Simulation summary

With r2SCAN, we obtain for RbN2 (Immm) a largest atomic magnetic moment of 0.11 μ_B, a magnetization of 0.00 T and a magnitude of the spin polarization at the Fermi level of 0.00 %.
Calculations on CoPb (Immm) with r2SCAN (remark: the magnetic order is undecided) yield a largest atomic magnetic moment of 2.00 μ_B, a magnetization of 0.50 T, a magnitude of the spin polarization at the Fermi level of 42 % and a min(E$_{non}$-FM) − E$_{FM}$ of 1 meV per magnetic atom.
With r2SCAN, we obtain for SrCr3Ga5 (P-3m1) a largest atomic magnetic moment of 3.49 μ_B, a magnetization of 0.00 T, a magnitude of the spin polarization at the Fermi level of 0.00 % and a min(E$_{non}$-FM) − E$_{FM}$ of -256 meV per magnetic atom.
Calculations on Mn$_2$Si (P4/nmm) with r2SCAN yield a largest atomic magnetic moment of 3.63 μ_B, a magnetization of 0.00 T, a magnitude of the spin polarization at the Fermi level of 0.00 % and a min(E$_{non}$-FM) − E$_{FM}$ of -16.4 meV per magnetic atom.
With r2SCAN+U+rVV10, we obtain for Ta2VO7 (P21/c) (remark: the magnetic order is undecided) a largest atomic magnetic moment of 0.86 μ_B, a magnetization of 0.10 T and a min(E$_{non}$-FM) − E$_{FM}$ of 0.0 meV per magnetic atom.
Measurements on YTiO3 (Pnma) find an ordered moment of 0.77 μB (powder, for Ti, low temperature, neutron diffraction) and a saturation moment per atom of 0.166 μB (single crystal). With r2SCAN+U, we obtain for YTiO3 (R-3) a largest atomic magnetic moment of 0.70 μ_B, a magnetization of 0.00 T and a min(E$_{non}$-FM) − E$_{FM}$ of -1 meV per magnetic atom.
Calculations on MnScHf$_2$O$_5$N (P31m) with r2SCAN+U (remark: the magnetic order is undecided) yield a largest atomic magnetic moment of 4.01 μ_B, a magnetization of 0.14 T, a magnitude of the spin polarization at the Fermi level of 53 % and a min(E$_{non}$-FM) − E$_{FM}$ of -21 meV per magnetic atom.
Calculations on Ti$_2$NbO$_5$ (P$\bar{1}$) with r2SCAN+U (remark: the magnetic order is undecided) yield a largest atomic magnetic moment of 0.74 μ_B, a magnetization of 0.13 T and a min(E$_{non}$-FM) − E$_{FM}$ of 0.0 meV per magnetic atom.